DFT results

compound; symmetry; case; experiment; method; remark; result
InGe; I-4m2; -; -; PET-OMat-S (machine-learned potential); without LO-TO splitting; highest zone-center phonon frequency 129 cm⁻¹
CaF2-type cobalt disilicide; -; -; -; GGA-PBEsol; without LO-TO splitting; highest zone-center phonon frequency 344 cm⁻¹
hcp lanthanum metal; -; +3% (0001) biaxial strain; -; r2SCAN meta-GGA; -; mean Fermi velocity 4.431 10⁵ m/s
Zr₃PtS₈; R-3m; -; -; HSE06@PBE; -; computed smallest direct gap 1.635 eV
silver(I) carbonate; C2/m; with the lattice vectors of Na₂CO₃; -; GGA-PBE; without LO-TO splitting; highest zone-center phonon frequency 1376 cm⁻¹
lithium magnesium germanate; C2/m; -; -; r2SCAN meta-GGA; -; mean electron effective mass 0.44 electron masses
Y₂Ni₈GaAl; Cmmm; -; -; PET-OMat-S (machine-learned potential); -; "shear modulus (Hill average) 68.07 GPa; Young's modulus (Hill average) 175.8 GPa"
indium(II) selenide; -; sheet, uniaxially strained in-plane by -1.2%, normal to a shortest lattice vector; -; PBE0@PBE; -; electron affinity 3.94 eV
YSc₂N₃; I4/mmm; +0.8% (001) biaxial strain; -; LAK; -; volume 13.1 Å³ per atom
Ag3NiF6; Fm-3m; -; -; PBE+U; -; largest spin moment on one atom 1.730 μB
BaHfH₆; R-3m; at a pressure of 1.5 GPa; -; GGA-PBE; -; volume 9.0 Å³ per atom
TaMoS₄; P-6m2; at a pressure of 1.5 GPa; -; PBE+D3(BJ); -; volume 17.6 Å³ per atom
Cu₃V₂Sb₄; P6₃/mmc; -2.25% strain along [1-100], no Poisson relaxation; -; SevenNet-0 (machine-learned potential); -; "energy relative to the unstrained cell 4.999 meV/atom; uniaxial stress, positive in tension -3.925 GPa"
Sn₃S₄Se₂; -; sheet, in-plane εxx = εyy = +1.5%; -; PET-OMat-S (machine-learned potential); -; "energy relative to the unstrained cell 4.347 meV/atom; mean in-plane stress, positive in tension 1.103 N/m"
InGaPAs; P3m1; -; -; PBE0; -; computed smallest direct gap 1.049 eV
Ge₅SiN₈; R-3m; -1% (10-10) biaxial strain; -; GGA-PBEsol; -; "lattice constant c 13.96 Å; density 6.276 g/cm³; mean distance to the nearest neighbour 1.895 Å; shortest distance from Ge to its first shell of neighbours 1.855 Å; longest distance from Ge to its first shell of neighbours 1.990 Å; strain normal to the (10-10) plane 0.471 %"
Th; Fm-3m; started as fcc; C44 47.8 GPa (single crystal, 300 K, ultrasonic resonance and pulse-echo), Poisson's ratio 0.26 (298 K), longitudinal speed of sound 2850 m/s (fcc), transverse speed of sound 1630 m/s (fcc), Debye temperature 163 K (low temperature limit); r2SCAN meta-GGA; -; "elastic constant C44 56.58 GPa; Poisson's ratio (Hill average) 0.204; longitudinal speed of sound in a polycrystal 2.922 km/s; transverse speed of sound in a polycrystal 1.783 km/s; elastic Debye temperature 183.9 K"
CsCl-type MgPd; Pm-3m; -; -; SevenNet-l3i5 (machine-learned potential); -; bulk modulus 97 GPa
HfV₂C₂Si; P3m1; -; -; MACE-MPA-0 (machine-learned potential); without LO-TO splitting; highest zone-center phonon frequency 579 cm⁻¹
AgAuO; P4/mmm; at a pressure of 2.5 GPa; -; PET-OMAD-S (machine-learned potential); -; lowest optical phonon at the zone centre (negative if imaginary) -53.22 cm⁻¹
WAl; Cmmm; -; -; AM05; -; computed band gap 0.00 eV
Ta₂W₃S₅Se₅; Cm; -; -; r2SCAN+SOC; -; density of states within about 0.4 eV of the Fermi level 0.253 states/eV per atom
ScGa₂AlSe₆; R3; -; -; DFT-LDA; -; formation energy -0.82 eV per atom
YZr₂Ni₃Al₃; Imm2; -1.2% (001) biaxial strain; -; GGA-PBE; -; "longest distance from Ni to its first shell of neighbours 2.785 Å; strain normal to the (001) plane 1.066 %"
Rb₄PdPtC₄; C2/m; applied [010]–[100] shear of +4.5%; -; CHGNet 0.3.0 (machine-learned potential); -; "energy relative to the unstrained cell 1.123 meV/atom; shear stress 0.299 GPa"
BiVS4; P-6m2; +0.8% uniaxial strain along [11-20]; -; PBE+D3(BJ); -; "lattice constant a 3.409 Å; lattice constant c 11.95 Å; density 5.334 g/cm³; mean distance to the nearest neighbour 2.567 Å; shortest distance from S to its first shell of neighbours 2.418 Å; longest distance from S to its first shell of neighbours 2.718 Å"
MgZn₃S₃Se; P3m1; -; -; GGA-PBEsol; -; volume 20.8 Å³ per atom
CuAlO2; P3m1; -; -; PW91; doubtful: it includes the strain energy of another functional's geometry; formation energy -1.63 eV per atom
GeHf₂O₆; C222; -; -; GGA-PBE; -; longest distance from Ge to its first shell of neighbours 1.756 Å
dysprosium(III) oxide; P-3m1; -; Dy2O3 (Ia-3): density 8300 kg/m³, or 8.3 g/cm³; GGA-PBEsol; -; "density 9.361 g/cm³; mean distance to the nearest neighbour 2.262 Å; lattice constant a 3.648 Å; lattice constant c 5.742 Å; mean distance from the Dy site to its 7 nearest neighbours 2.356 Å"
GaAlO₃; R3c; -; -; r2SCAN meta-GGA; -; volume 9.0 Å³ per atom
ScFeGe; P-62m; +0.8% uniaxial strain along [0001]; -; GGA-PBE; -; computed band gap 0.00 eV